Q: What does DFT-LDA give for LaO₆Sc₂Y in I4̄2m, no. 121 (remark: doubtful: it includes the strain energy of another functional's geometry)?
A: The formation energy is -3.81 eV per atom.

Q: What does DFT-LDA give for a two-dimensional crystal of Hf₃SSe₇Ti?
A: The E_vac − E_CBM is 5.51 eV.

Q: What does GGA-PBE give for CdZn3S4 in P3m1 (+2.25% shear strain between [0001] and [11-20])?
A: The computed VBM–CBM gap is 1.48 eV.
In experiments on Cd0.25Zn0.75S (alloy, P63mc), the band gap is 3.2 eV (film, optical absorption).

Task: estimate the GGA-PBE result for BiSb in R3m, no. 160 ((112̄0) biaxial strain, ε = +4.5%).
Answer: strain energy Es 23.39 meV atom⁻¹ and average in-plane stress (σxx + σyy)/2 (tensile > 0) 2.244 GPa

Task: estimate the MACE-MPA-0 (machine-learned potential) result for AgH₂AlCO₅ in Imma, no. 74.
Answer: lowest ω_opt(Γ) (< 0 if imaginary) -34.27 cm-1

Q: What does HSE give for Li₂MnO₂ in Immm, no. 71 (remark: not the ground state)?
A: The net magnetization is 0.60 μB/atom.

Task: estimate the MACE-MPA-0 (machine-learned potential) result for M-type LuTaO4 in C2/c.
Answer: volume per atom 12.0 Å³/atom
In the lab, LuTaO4 (P2/c) shows a volume of 11.92 Å³/atom (diffraction).

Q: What does GGA-PBEsol give for O₅VW in I4mm, no. 107 (under 4.5 GPa)?
A: The volume per atom is 16.0 Å³/atom.

Q: What does GGA-PBE give for Al3O4 in Imma (at 3 GPa)?
A: The longest Al bond length in the first coordination shell is 2.012 angstrom and the volume strain εV is -1.713 %.

Q: What does GGA-PBEsol give for PW in I4₁md, no. 109 (+1% strain applied along the [100] axis)?
A: The c-axis lattice parameter is 11.07 angstrom, the D_calc is 12.43 g/cm³, the avg. NN distance rNN is 2.452 angstrom, the shortest W–neighbor distance in the first coordination shell is 2.451 angstrom, the longest W bond length in the first coordination shell is 2.462 angstrom and the average Poisson strain is -0.339 %.
As measured, unstrained PW (Pnma) has a density of 12.4 g/cm³.

Task: estimate the DFT-LDA result for a two-dimensional crystal of MoReSe₄.
Answer: density of states N(E) averaged over approximately EF ± 0.2 eV 0.421 states/eV per atom

Task: estimate the GGA-PBEsol result for Ru₂Si₂Y in I4/mmm, no. 139.
Answer: volume per atom 16.3 Å³/atom